Calculations on Ca3PbS (Pm-3m) (at 1 GPa) with PW91 (remark: doubtful: differences from other cells or methods may come from unequal k-meshes, smearings or other settings) yield a polycrystalline P-wave velocity of 4.442 km/s, a S-wave velocity of the polycrystalline material of 2.657 km/s and a Debye temperature ΘD from the average sound velocity of 282.9 K. With PBE, we obtain for ordered LuAs0.75P0.25 (Pm-3m, #221) (remark: doubtful) a polycrystalline P-wave velocity of 4.132 km/s, a S-wave velocity of the polycrystalline material of 2.346 km/s and a Debye temperature ΘD from the average sound velocity of 274.5 K. With PET-OMAD-S (machine-learned potential), we obtain for ZnAg3 (Pm-3m, #221) a polycrystalline P-wave velocity of 3.970 km/s, a S-wave velocity of the polycrystalline material of 1.915 km/s and a Debye temperature ΘD from the average sound velocity of 254.9 K. With MACE-MPA-0 (machine-learned potential), we obtain for rock-salt CrN (Fm-3m) (remark: not the ground state) a polycrystalline P-wave velocity of 5.553 km/s, a S-wave velocity of the polycrystalline material of 2.433 km/s and a Debye temperature ΘD from the average sound velocity of 398.4 K. With SevenNet-l3i5 (machine-learned potential), we obtain for B2 MgAg (Pm-3m) a polycrystalline P-wave velocity of 3.683 km/s, a S-wave velocity of the polycrystalline material of 1.496 km/s and a Debye temperature ΘD from the average sound velocity of 190.4 K. Calculations on SiGe (P63/mmc) with PW91 yield a polycrystalline P-wave velocity of 4.840 km/s, a S-wave velocity of the polycrystalline material of 2.400 km/s and a Debye temperature ΘD from the average sound velocity of 302.8 K. With PET-OMat-S (machine-learned potential), we obtain for TiCo (Pm-3m, #221) (on the lattice of CoFe) a polycrystalline P-wave velocity of 6.765 km/s, a S-wave velocity of the polycrystalline material of 2.567 km/s and a Debye temperature ΘD from the average sound velocity of 384.4 K. In the lab, unstrained TiCo (Pm-3m) shows a Debye temperature of 400 K (from elastic constants, quoted from Siethoff). With MACE-MPA-0 (machine-learned potential), we obtain for antifluorite PbMg2 a polycrystalline P-wave velocity of 3.159 km/s, a S-wave velocity of the polycrystalline material of 1.652 km/s and a Debye temperature ΘD from the average sound velocity of 182.2 K. In experiments on PbMg2 (Fm-3m), the Debye temperature is 244 K (300 K). With PET-OMat-S (machine-learned potential), we obtain for ScAlO3 (Pm-3m, #221) a polycrystalline P-wave velocity of 9.557 km/s, a S-wave velocity of the polycrystalline material of 5.549 km/s and a Debye temperature ΘD from the average sound velocity of 860.0 K. As measured, ScAlO3 (Pnma) has a transverse speed of sound of 4.86 km/s (polycrystal, bulk density 4.15 g/cm3). As measured, ScAlO3 (perovskite, Pnma) has a longitudinal speed of sound of 10.08 km/s (isotropic aggregate value). Calculations on half-Heusler SnPdHf with PET-MAD-S 1.6 (machine-learned potential) yield a polycrystalline P-wave velocity of 4.394 km/s, a S-wave velocity of the polycrystalline material of 2.401 km/s and a Debye temperature ΘD from the average sound velocity of 288.8 K. With PET-OMAD-S (machine-learned potential), we obtain for Na3AsSe4 (I-43m, #217) a polycrystalline P-wave velocity of 2.828 km/s, a S-wave velocity of the polycrystalline material of 1.248 km/s and a Debye temperature ΘD from the average sound velocity of 145.0 K. Calculations on B2 CoHf with MACE-MPA-0 (machine-learned potential) (remark: not the ground state) yield a polycrystalline P-wave velocity of 4.148 km/s, a S-wave velocity of the polycrystalline material of 2.068 km/s and a Debye temperature ΘD from the average sound velocity of 276.5 K. Calculations on sulvanite-type TaCu3Te4 with PET-OMAD-S (machine-learned potential) yield a polycrystalline P-wave velocity of 2.814 km/s, a S-wave velocity of the polycrystalline material of 1.608 km/s and a Debye temperature ΘD from the average sound velocity of 181.3 K. Calculations on B1 InN with PBEsol yield a polycrystalline P-wave velocity of 6.128 km/s, a S-wave velocity of the polycrystalline material of 3.511 km/s and a Debye temperature ΘD from the average sound velocity of 500.4 K. When InN (P63mc) is measured, the Debye temperature is 660 K (calorimetric, fit over narrow temperature range, heat capacity Debye fit). Calculations on Mo3Ni (Pm-3m) with PET-OMat-S (machine-learned potential) yield a polycrystalline P-wave velocity of 5.309 km/s, a S-wave velocity of the polycrystalline material of 2.156 km/s and a Debye temperature ΘD from the average sound velocity of 298.3 K. With PBE, we obtain for CoPtAgAl (P4mm) a polycrystalline P-wave velocity of 3.936 km/s, a S-wave velocity of the polycrystalline material of 1.675 km/s and a Debye temperature ΘD from the average sound velocity of 231.5 K. With PET-OMat-S (machine-learned potential), we obtain for OsWTa2 (Fm-3m, #225) a polycrystalline P-wave velocity of 4.855 km/s, a S-wave velocity of the polycrystalline material of 2.617 km/s and a Debye temperature ΘD from the average sound velocity of 341.1 K. With PBE, we obtain for Mn2Pd (P-3m1, #164) (remark: not the ground state) a polycrystalline P-wave velocity of 4.504 km/s, a S-wave velocity of the polycrystalline material of 2.558 km/s and a Debye temperature ΘD from the average sound velocity of 345.3 K. With PBE, we obtain for ordered LaSb0.25As0.75 (Pm-3m, #221) (remark: doubtful) a polycrystalline P-wave velocity of 4.295 km/s, a S-wave velocity of the polycrystalline material of 2.477 km/s and a Debye temperature ΘD from the average sound velocity of 260.4 K. Calculations on GaMg2Li (Fm-3m, #225) with MACE-MPA-0 (machine-learned potential) yield a polycrystalline P-wave velocity of 4.433 km/s, a S-wave velocity of the polycrystalline material of 2.469 km/s and a Debye temperature ΘD from the average sound velocity of 309.5 K. Calculations on hcp Ti with r2SCAN yield a polycrystalline P-wave velocity of 6.390 km/s, a S-wave velocity of the polycrystalline material of 3.376 km/s and a Debye temperature ΘD from the average sound velocity of 434.4 K. In experiments on Ti (P63/mmc), the longitudinal speed of sound is 6100 m/s, or 6.1 km/s (typical value), the transverse speed of sound is 3.125 km/s (298 K) and the Debye temperature is 426 K (hexagonal, approximate). With PBEsol, we obtain for NaNiF3 (Pm-3m, #221) (remark: doubtful) a polycrystalline P-wave velocity of 5.931 km/s, a S-wave velocity of the polycrystalline material of 2.845 km/s and a Debye temperature ΘD from the average sound velocity of 419.3 K. With EAM (force field), we obtain for Au (I4/mmm) (remark: doubtful) a polycrystalline P-wave velocity of 3.253 km/s, a S-wave velocity of the polycrystalline material of 1.196 km/s and a Debye temperature ΘD from the average sound velocity of 157.2 K. In experiments on Au (Fm-3m), the longitudinal speed of sound is 3.25 km/s and the transverse speed of sound is 1200 m/s (293 K, hard-drawn). In experiments on Au (phase not stated), the Debye temperature is 165 K (limit as T approaches 0 K). With vdW-DF-cx, we obtain for w-BN a polycrystalline P-wave velocity of 16.08 km/s, a S-wave velocity of the polycrystalline material of 10.55 km/s and a Debye temperature ΘD from the average sound velocity of 1895 K. In experiments on it, the longitudinal speed of sound is 16000 m/s (wurtzite, orientational average, inelastic X-ray scattering), the transverse speed of sound is 11450 m/s (wurtzite, orientational average, inelastic X-ray scattering) and the Debye temperature is 1400 K (wurtzite, 300 K).